Simulation summary

LiN3 [R-3m], O substituting for N (1-fold site), 1 in 24 / rSCAN (remark: doubtful: the cell's symmetry or starting geometry may have kept it from a lower structure) / largest single-site spin moment (m$_{max}$) 0.363 Bohr magnetons
Na$_{2}$SrCoO$_{4}$ [I$\bar{4}$], (100)-oriented surface, t$_{film}$ = 8.5 Å / r2SCAN+rVV10 / largest single-site spin moment (m$_{max}$) 2.039 Bohr magnetons
BaGdO3 [R-3c], (10-10) surface, 3.6 Å film / r²SCAN / largest single-site spin moment (m$_{max}$) 6.844 Bohr magnetons
Ba$_{2}$LaTaO$_{6}$ [R$\bar{3}$], Cd replacing La, 1 out of 4 / mBEEF / largest single-site spin moment (m$_{max}$) 0.073 Bohr magnetons
BaCoTe2O8 [C2/m], (100) surface, 12.7 Å film / r²SCAN / largest single-site spin moment (m$_{max}$) 2.598 Bohr magnetons
M-fergusonite terbium orthoniobate / TM / largest single-site spin moment (m$_{max}$) 5.793 Bohr magnetons
NiMoO4 [Cmcm] / HISS / largest single-site spin moment (m$_{max}$) 1.781 Bohr magnetons [lab value: NiMoO4 (C2/m): ordered moment = 1.62 μB (for Ni, 1.5 K, neutron powder diffraction)]
thortveitite-type scandium pyrosilicate, Cr replacing Si, 1 out of 8 / r²SCAN (remark: doubtful: two programs disagree under PBEsol) / largest single-site spin moment (m$_{max}$) 1.619 Bohr magnetons
PrTeCl [P4/nmm] / PBEsol+SOC / largest single-site spin moment (m$_{max}$) 1.932 Bohr magnetons / magnitude of the largest atomic orbital magnetic moment 1.775 Bohr magnetons
RbMgMnCl$_{6}$ [C2], (100)-oriented surface, t$_{film}$ = 9.8 Å / HSEsol / largest single-site spin moment (m$_{max}$) 3.843 Bohr magnetons
Mg$_{2}$NiO$_{3}$ [P$\bar{3}$m1], (11$\bar{2}$0)-oriented surface, t$_{film}$ = 4.5 Å / HSE06 (remark: doubtful: the run may have ended in a false, metastable or unconverged electronic or spin state) / largest single-site spin moment (m$_{max}$) 1.332 Bohr magnetons
RbCrVCl$_{6}$ [P312], (11$\bar{2}$0)-oriented surface, t$_{film}$ = 12.4 Å / LDA / largest single-site spin moment (m$_{max}$) 3.453 Bohr magnetons